Pt2Bi3Sb [R-3] by PET-MAD-S 1.6 (machine-learned potential) -> shear modulus (VRH average) 38.27 GPa, VRH Young's modulus 101.1 GPa, elastic constant C11 141.8 GPa, elastic constant C12 68.84 GPa, elastic constant C13 69.85 GPa, elastic constant C33 145.4 GPa
orthorhombic Ba₃HfTi₂O₉ [Pmm2, No. 25] by PBE -> lattice constant a 4.094 Å, unit-cell parameter b 12.16 Å, c-axis length 4.201 Å
LiAg3 [I4/mmm], (100) surface, 8.0 Å film by PBEsol -> workfunction 3.89 eV
AlN [P-6m2] by SCAN (remark: doubtful: it includes the strain energy of another functional's geometry) -> E_form -1.14 eV atom⁻¹ [lab value: AlN (P63mc): formation enthalpy -318 kJ/mol (298 K, Kubaschewski thermochemical tables)]